Computed values

We ran DFT-HSE06 on trigonal K16Na16O48SnTe15 (P3) and found that its calculated band gap is 3.97 eV. When monoclinic Ca3P4Zn2 (C2/m) is calculated with DFT-HSE06, the calculated band gap is 0.11 eV. When rhombohedral AlLu3O6 (R-3) is calculated with DFT-r2SCAN, the calculated band gap is 4.93 eV. We ran vdW-DF-cx on trigonal SbTe2 (P-3m1) and found that its calculated band gap is 0.00 eV. When scheelite-type BiF4Li is calculated with DFT-HSE06, the calculated band gap is 6.28 eV. When tetragonal CdO5Zn4 (I-4m2) is calculated with DFT-HSE06, the calculated band gap is 1.89 eV. We ran DFT-HSE06 on orthorhombic BaCuS3Sc (Cmcm) and found that its calculated band gap is 1.81 eV. When it is measured, the band gap is 2.06 eV (powder, diffuse reflection spectroscopy). When rhombohedral I2PbSc2 (R-3m) is calculated with r2SCAN+rVV10 (remark: without spin-orbit coupling), the calculated band gap is 0.00 eV. We ran DFT-HSE06 on rhombohedral Bi3SbTe6 (R3m) and found that its calculated band gap is 0.99 eV. We ran DFT-HSE06 on BaSrSiS4 (P21/m) and found that its calculated band gap is 3.88 eV. We ran HSEsol on tetragonal Ag8Al7RhTe16 (I-4) and found that its calculated band gap is 0.00 eV. We ran DD-r2SCANH with spin-orbit coupling on tetragonal K3Li12O16RbSi4 (I4/m) and found that its calculated band gap is 9.11 eV.